LAK run on β-FeB finished: heat of formation = -0.11 eV/atom [measured: formation enthalpy = -71.13 kJ/mol (298 K)]
PBEsol run on rock-salt AgF (remark: the same as its TO mode, since it is a metal in this method) finished: LO phonon frequency at Γ = 189 cm⁻¹ [measured: zone-centre LO phonon = 9.6 THz, or 320 cm⁻¹ (NaCl structure)]
PBE+D3 run on Pb2MnO4 in P-421c (remark: in its own antiferromagnetic order) finished: magnetization M = 0.00 μB per atom
LDA run on zircon-type HoVO4 finished: volume per atom = 12.6 Å³/atom [measured: volume = 12.98 Å³/atom (diffraction)]
B3LYP run on BaH2 in Pnma finished: volume per atom = 19.2 Å³/atom [measured: volume = 18.54 Å³/atom (diffraction)]
BLYP run on Rb2AgVS4 in Fddd finished: heat of formation = -1.08 eV/atom
BLYP run on cubic BaZrO3 (remark: without LO-TO splitting) finished: highest phonon wavenumber at q = 0 (without LO–TO splitting) = 456 cm⁻¹ [measured: highest zone-centre phonon = 516 cm⁻¹ (cubic perovskite, single crystal, infrared reflectivity with Kramers-Kronig analysis)]
r²SCAN+rVV10 run on A15 Mo3Al in #223 finished: energy of cohesion = 5.69 eV/atom
PBE run on TeCl4 in #15 (remark: it relaxed far from the starting structure) finished: volume per atom = 40.0 Å³/atom [measured: volume = 29.59 Å³/atom (173 K, diffraction)]
BEEF-vdW run on tetragonal FeTe finished: spin moment of iron = 2.61 μB [measured: ordered moment = 2.3 μB (for Fe, approximate)]
r²SCAN+rVV10 run on Ba3NiSb2O9 in P63mc finished: calculated direct band gap = 1.19 eV
r²SCAN-L run on ZrS3 in P21/m finished: volume per atom = 21.6 Å³/atom
r2SCAN run on Cs3Sb2Br9 in #164 finished: calculated direct band gap = 2.13 eV [measured: band gap = 2.36 eV (trigonal)]
PBE run on wurtzite GaN in #186 (remark: the highest polar mode's) finished: TO phonon frequency at Γ = 525 cm⁻¹ [measured: zone-centre TO phonon = 557 cm⁻¹ (wurtzite, 300 K, E1, Raman scattering)]
r²SCANh run on EuCd2P2 in #164 finished: spin moment of europium = 6.89 μB
r²SCAN-L run on rutile FeF2 in P42/mnm finished: spin moment of iron = 3.35 μB [measured: ordered moment = 4 μB (for Fe, 23 K)]